Calculated properties

[TPSS] Nb2W2Mo [#8], (001)-plane biaxial strain: +3%: density of states within about 0.2 eV of the Fermi level = 0.546 states/eV per atom
[DFT-PBEsol] In2BP2As [#119] (remark: doubtful): density of states within about 0.2 eV of the Fermi level = 0.076 states/eV per atom
[LDA+U] AsVO4 [#63]: magnetic moment = 0.33 μB per atom
[DFT (LDA)] SbTaP2I2 [P-6m2]: density of states within about 0.2 eV of the Fermi level = 0.431 states/eV per atom
[DFT-PBEsol] cubic PbTiO3 [#221]: bulk modulus = 190 GPa; vs experiment: PbTiO3 (tetragonal perovskite, P4mm): bulk modulus = 82.4 GPa (298 K, Birch-Murnaghan fit with K0' fixed at 4, high-pressure X-ray diffraction)
[optB88-vdW] SiO2 [C2/c]: electron effective mass = 2.88 electron masses; vs experiment: SiO2 (amorphous): electron mass = 0.5 m_e (film, tunnelling effective mass, thermally grown thin oxide, Fowler-Nordheim tunnelling)
[DFT-PBEsol] NiSiC [#216]: formation energy = 0.81 eV per atom
[DFT-PBEsol] AuIn3 [#12]: shortest distance from Au to another atom = 2.795 Å
[PBE+D3(BJ)] LiCa2Ga [#225]: bulk modulus = 31 GPa
[MS2] HfTiS2Se2, sheet (remark: doubtful): work function = 5.54 eV
[DFT (LDA)] CdInGaO4 [#74], (100)-plane biaxial strain: -2.25%: hole mass (harmonic mean over directions) = 1.233 m_e
[rSCAN] W3MoSe4Te4 [P3m1]: computed smallest direct gap = 0.634 eV
[SCAN] Pt2GeSi [Pmc21]: density of states within about 0.2 eV of the Fermi level = 0.228 states/eV per atom
[DFT-r2SCAN] ordered Sn0.5Ge0.5O2 [#65]: computed band gap = 1.28 eV
[DFT-PBEsol] CuVAsO6 [#9]: magnetic moment = 0.11 μB per atom
[rigid-ion Morse (force field)] Ba2ZrSnO6 [#225], under +3.6% shear between [001] and [110]: energy relative to the unstrained cell = 5.243 meV/atom, shear stress = 3.242 GPa
[GW (G0W0 from PBE)] KInClBr [P4mm], +2% biaxial strain in the (100) plane: computed band gap = 4.06 eV
[r2SCAN+rVV10] ordered VS0.5Se1.5 [#156], (0001)-plane biaxial strain: -2%: magnetic moment = 0.32 μB per atom
[DFT-PBEsol] Ta2B [#140]: density = 15.41 g/cm³, mean distance to the nearest neighbour = 2.450 Å, lattice constant a = 5.755 Å, lattice constant c = 4.850 Å, mean distance from the B site to its 10 nearest neighbours = 2.455 Å; vs experiment: density = 15.24 g/cm³ (X-ray density), a = 5.785 Å (CuAl2 type)
[PBE0] NaFeF3 [#63], AFM, alternating (001) planes: largest spin moment on one atom = 3.492 μB; vs experiment: NaFeF3 (Pnma): ordered moment = 4.25 μB (for Fe, at 2 K, by neutron diffraction, on a powder)
[DFT-PBE] TiAl3 [#44]: density of states within about 0.2 eV of the Fermi level = 0.453 states/eV per atom, mean Fermi velocity = 4.956 10⁵ m/s, Drude plasma energy (mean over directions) = 5.042 eV, resistivity times mean free path, ρλ (mean over directions) = 13.51 10⁻¹⁶ Ω m²
[DFT-PBE] La6PdNi12Ag4 [Im-3m]: largest spin moment on one atom = 0.000 μB
[PBEsol+D3(BJ)] BiCl3, sheet: ionization energy = 7.61 eV
[DFT-r2SCAN] LuYAl2O6 [#155]: volume = 10.0 Å³ per atom
[DFT-PBE] ScGaZnO4 [#160], ε_[11-20] = -4.5%, uniaxial: hole mass (harmonic mean over directions) = 1.992 m_e, energy relative to the unstrained cell = 14.35 meV/atom, uniaxial stress, positive in tension = -8.718 GPa
[DFT-PBEsol] ordered Ba0.5Ca0.5TiO3 [#123], (001)-plane biaxial strain: +0.5%: lowest optical phonon at the zone centre (negative if imaginary) = -162.7 cm⁻¹
[rev-vdW-DF2] Pb2SnO3 [P21/m], -2.4% uniaxial strain along [100]: lattice constant a = 4.875 Å, lattice constant b = 3.965 Å, lattice constant c = 11.98 Å, density = 8.336 g/cm³, mean distance to the nearest neighbour = 2.266 Å, shortest distance from Pb to its first shell of neighbours = 2.330 Å
[DFT-PBEsol] ZrSiC2 [#156], +1.6% (0001) biaxial strain, out-of-plane dimension fixed (remark: without LO-TO splitting): highest zone-center phonon = 800 cm⁻¹
[MACE-MPA-0+D3(BJ) (machine-learned potential)] ordered Zr0.5Ti0.5O2 [#141], (100)-plane biaxial strain: +1.5%: energy relative to the unstrained cell = 6.615 meV/atom, mean in-plane stress, positive in tension = 5.369 GPa
[DFT-PBE] GeHgTe2 [#166]: elastic Debye temperature = 171.7 K
[PET-OMat-S (machine-learned potential)] AlB2 [#191]: volume = 8.6 Å³ per atom
[DFT-PBE] La5Fe2Co17 [#166]: formation energy = -0.03 eV per atom